DFT results

monoclinic aluminum trichloride in C2/m, -2.4% (001) biaxial strain; PBE+D3(BJ) (remark: without LO-TO splitting); highest Γ-point phonon frequency: 459 cm^-1
trigonal Nb$_{3}$Mo$_{3}$C$_{2}$N$_{4}$ in P$\bar{3}$m1; PET-MAD-S 1.6 (machine-learned potential) (remark: without LO-TO splitting); highest Γ-point phonon frequency: 585 cm^-1
MgMnTe2 in P-3m1; PET-OMat-S (machine-learned potential) (remark: not the ground state; without LO-TO splitting); highest Γ-point phonon frequency: 236 cm^-1
MoCo3 in Pm-3m, on the lattice of TaCo3; SevenNet-0 (machine-learned potential) (remark: without LO-TO splitting); highest Γ-point phonon frequency: 210 cm^-1
rhombohedral Ca$_{2}$ZrTiO$_{6}$ in R3m; SevenNet-0 (machine-learned potential) (remark: without LO-TO splitting); highest Γ-point phonon frequency: 836 cm^-1
trigonal ScCu$_{2}$GaO$_{4}$ in P$\bar{3}$m1, same cell size and shape as ScCu$_{2}$InO$_{4}$; SevenNet-l3i5+D3(BJ) (machine-learned potential) (remark: without LO-TO splitting); highest Γ-point phonon frequency: 674 cm^-1
rhombohedral AlIn$_{3}$O$_{6}$ in R3; MACE-MPA-0 (machine-learned potential) (remark: without LO-TO splitting); highest Γ-point phonon frequency: 607 cm^-1
rhombohedral MgZnNI in R3m; PET-OMat-S (machine-learned potential) (remark: without LO-TO splitting); highest Γ-point phonon frequency: 322 cm^-1
monoclinic CdPb$_{3}$TeSe$_{3}$ in Cm, same cell size and shape as Pb$_{3}$GeTeSe$_{3}$; MACE-MPA-0 (machine-learned potential) (remark: without LO-TO splitting); highest Γ-point phonon frequency: 143 cm^-1
Cs2Pt3S2Se2 in Fmm2, +3% uniaxial strain along [100]; DFT (PBEsol) (remark: without LO-TO splitting); highest Γ-point phonon frequency: 347 cm^-1
B1 sodium bromide; DFT (PBE) (remark: without LO-TO splitting); highest Γ-point phonon frequency: 122 cm^-1; vs expt.: NaBr (Fm-3m): highest zone-centre phonon 135 cm⁻¹ (film, far-infrared transmission)
rhombohedral InGaO$_{3}$ in R32, -2.25% (10$\bar{1}$0) biaxial strain; DFT (PBE) (remark: without LO-TO splitting); highest Γ-point phonon frequency: 628 cm^-1
A7 antimony, biaxially strained by +2% in the (0001) plane, cell otherwise fixed; DFT (PBEsol) (remark: without LO-TO splitting); highest Γ-point phonon frequency: 135 cm^-1; vs expt.: Sb (R-3m): highest zone-centre phonon 150 cm⁻¹ (at room temperature, by Raman spectroscopy, on crystalline antimony of 99.999% purity)
rhombohedral Ti$_{4}$WC$_{2}$N$_{3}$ in R3m; PET-MAD-S 1.6 (machine-learned potential) (remark: without LO-TO splitting); highest Γ-point phonon frequency: 645 cm^-1
B2 nickel monoaluminide in Pm$\bar{3}$m, at p = 1.5 GPa; r2SCAN meta-GGA (remark: without LO-TO splitting); highest Γ-point phonon frequency: 314 cm^-1
cubic Cu$_{3}$GaN in Pm$\bar{3}$m; PET-OMAD-S (machine-learned potential) (remark: without LO-TO splitting); highest Γ-point phonon frequency: 507 cm^-1
tetragonal niobium phosphide in I4$_{1}$md, +1.6% (001) biaxial strain; DFT (PBE) (remark: without LO-TO splitting); highest Γ-point phonon frequency: 378 cm^-1; vs expt.: unstrained NbP (non-centrosymmetric body-centred tetragonal (NbAs type), I41md): highest zone-centre phonon 389.2 cm⁻¹ (single crystal, 300 K, polarized micro-Raman)
tetragonal SnPbS$_{2}$ in P4/mmm; r2SCAN meta-GGA (remark: without LO-TO splitting); highest Γ-point phonon frequency: 126 cm^-1
trigonal Ti$_{2}$S$_{3}$Se in P3m1; PBE+D3(BJ) (remark: without LO-TO splitting); highest Γ-point phonon frequency: 393 cm^-1
WC-type tungsten mononitride; SevenNet-0 (machine-learned potential) (remark: without LO-TO splitting); highest Γ-point phonon frequency: 309 cm^-1
orthorhombic In$_{3}$GaTe$_{2}$Se$_{2}$ in F222; PET-MAD-S 1.6 (machine-learned potential) (remark: without LO-TO splitting); highest Γ-point phonon frequency: 214 cm^-1
monoclinic In$_{5}$PAs$_{2}$Sb$_{2}$ in Cm; MACE-MPA-0 (machine-learned potential) (remark: without LO-TO splitting); highest Γ-point phonon frequency: 293 cm^-1
NbSi3C4 in P3m1; MACE-MPA-0 (machine-learned potential) (remark: without LO-TO splitting); highest Γ-point phonon frequency: 785 cm^-1
tetragonal stannic oxide in I$\bar{4}$2d; DFT (PBEsol) (remark: without LO-TO splitting); highest Γ-point phonon frequency: 787 cm^-1; vs expt.: SnO2 (rutile, P42/mnm): highest zone-centre phonon 779.2 cm⁻¹ (powder, Raman)